First-principles data

intermetallic HfZr₂Co₃(10-10) surface (space group P-3m1), 11.5 Å slab / r²SCAN (remark: doubtful) / surface energy 2.30 J/m²
intermetallic MgPt₅Ag₂(100) surface (space group I4/mmm), 5.9 Å slab / vdW-DF3-opt1 (remark: doubtful: it includes the strain energy of another functional's geometry) / surface energy 1.94 J/m²
ordered MoS₁.₇₅Te₀.₂₅ (space group P3m1), neutral sulfur vacancy (V_S) (site 4 of 7), 36-atom supercell, elemental reference states / r2SCAN+D3(BJ) / formation energy 3.46 eV
InGa4N5 (space group Cm), neutral N vacancy (site 4 of 5), 30-atom cell / HSE / computed widest gap near the Fermi level 2.711 eV / computed gap between filled and empty levels 0.000 eV; vs lab value: InGa4N5 (alloy, P63mc): band gap 2.66 eV (film, 45 nm, band-edge photoluminescence peak)
titanium selenide (Ti₅Se₈) (space group C2/m), neutral selenium vacancy (V_Se) (site 1 of 3), 26-atom supercell / HSE / density of states within about 0.4 eV of the Fermi level 0.373 states/eV per atom
yttrium disilicide (space group P6/mmm), scandium-for-yttrium substitution (Sc_Y), on 1 of 8 sublattice sites / MS-B86bl (remark: doubtful: it includes the strain energy of another functional's geometry) / substitution energy 0.63 eV
strontium gallium aluminum selenide (SrGaAlSe₄) (space group P4/nbm), (100)-oriented surface, 11.5 Å slab / HISS / ionization energy 7.00 eV
Sr2CaLaIr (space group P4/mmm), neutral Sr vacancy, 30-atom cell / vdW-DF / density of states within about 0.4 eV of the Fermi level 0.867 states/eV per atom
zircon-type yttrium orthovanadate, selenium-for-vanadium substitution (Se_V), on 1 of 6 sublattice sites / BLYP (remark: doubtful: it includes the strain energy of another functional's geometry) / substitution energy 10.23 eV
Ca₂ScSbO₆(010) surface (space group P2₁/c), 11.3 Å slab / r²SCAN / surface energy 1.52 J/m²
magnesium iridium phosphide (MgIrP) (space group Pnma), aluminum-for-magnesium substitution (Al_Mg), on 1 of 8 sublattice sites / HSE (remark: doubtful: the cell isn't fully relaxed) / density of states within about 0.4 eV of the Fermi level 0.233 states/eV per atom
intermetallic Ir₅Pd(10-10) surface (space group P-3m1), 9.4 Å slab / r²SCAN / work function 5.25 eV